Simulation summary

* dititanium oxide [P321, trigonal]: r²SCAN magnetic moment 0.00 μB/atom
* sulvanite Cu3NbTe4 [P-43m]: r²SCAN magnetic moment 0.00 μB/atom
* NaMn3AsTe2 [P2_1/m, monoclinic]: r²SCAN magnetic moment 0.00 μB/atom
* ErPtIn [P-62m, hexagonal]: GGA-PBE (remark: 4f moments left out) magnetic moment 0.00 μB/atom
* Mn(NH3)S [P-1, triclinic]: r2SCAN+rVV10 magnetic moment 0.00 μB/atom
* NCl3 [Cmc21]: HSE06+D3 magnetic moment 0.00 μB/atom
* GeI2 [P63mc]: r2SCAN+D4 magnetic moment 0.00 μB/atom
* TmPtGe2 [Immm, orthorhombic]: r²SCAN (remark: 4f moments left out) magnetic moment 0.00 μB/atom
* K4V7SbO20 [Pc, monoclinic]: r2SCAN+U (remark: the magnetic order is undecided) magnetic moment 0.12 μB/atom
* CdZnS2 [Pna2_1, orthorhombic]: r2SCAN+rVV10 magnetic moment 0.00 μB/atom
* SrGeIrO6 [P312, trigonal]: r²SCAN (remark: the magnetic order is undecided) magnetic moment 0.00 μB/atom
* barium gadolinium fluoride [C2/c, monoclinic]: GGA-PBE magnetic moment 1.00 μB/atom
* Li4OsTaO7 [P1, triclinic]: r²SCAN magnetic moment 0.00 μB/atom
* LaFeRhO6 [P21/m]: r2SCAN+U magnetic moment 0.00 μB/atom
* 1T-chromium ditelluride: r2SCAN+rVV10 (remark: the magnetic order is undecided) magnetic moment 0.85 μB/atom [observed: saturation moment per atom 0.5667 μB]
* K3SbO4 [I-42m]: GGA-PBE magnetic moment 0.00 μB/atom
* Co2IO6 [P-31c]: r²SCAN magnetic moment 0.00 μB/atom
* ScMnSb [P-62m]: r²SCAN magnetic moment 0.99 μB/atom
* BaBi2O6 [P-31m]: GGA-PBE magnetic moment 0.00 μB/atom
* K2CuN [Pnma, orthorhombic]: HSE magnetic moment 0.00 μB/atom
* Hg3AsS4Cl [P6_3mc, hexagonal]: r2SCAN+D4 magnetic moment 0.00 μB/atom
* LiZn2BO4 [I-42m, tetragonal]: r²SCAN magnetic moment 0.00 μB/atom
* Cr5CoB4 [P4/m, tetragonal]: GGA-PBE magnetic moment 0.13 μB/atom
* CaBe2P2 [P-3m1]: LAK magnetic moment 0.00 μB/atom